Calculated properties

Crystal, Space group, Theory, Remark, Computed band gap [eV], lab value
CsAcTa2O7, #123, HSE06, -, 3.93, -
SrGaH5, #62, HSE06, -, 4.60, -
KCu2InCl6, #148, HSE06, -, 2.93, -
LiInBr2, #62, r2SCAN+rVV10, -, 2.81, -
Li2UCl6, #163, HSE06, -, 3.20, -
K3SmHo2Te6, #12, HSE06, 4f levels left out, 1.90, -
Cs2In2Br5, #46, r2SCAN+rVV10, -, 0.00, -
Ca2LaNbO6, #146, HSE06, -, 5.33, -
Mg2Ni6C, Fm-3m, r2SCAN, -, 0.00, -
C12H12CuN2O8, #2, HSE06, -, 4.05, -
C5H6N4O, #4, HSE06, -, 3.17, -
Ca3Pd3Zn2, Cmcm, r2SCAN, -, 0.00, -
Ba2CuOsO6, #139, HSE06, -, 0.80, -
CrVO4-III, -, HSE06, -, 3.77, "optical gap 2.62 eV (from a Tauc plot for direct transitions, at room temperature, by optical absorption, on a pressed polycrystalline pellet)"
Tl2SeS4, #12, HSE06, -, 0.97, -
Y3Pt2ZnIn3, P-62m, r2SCAN, -, 0.00, -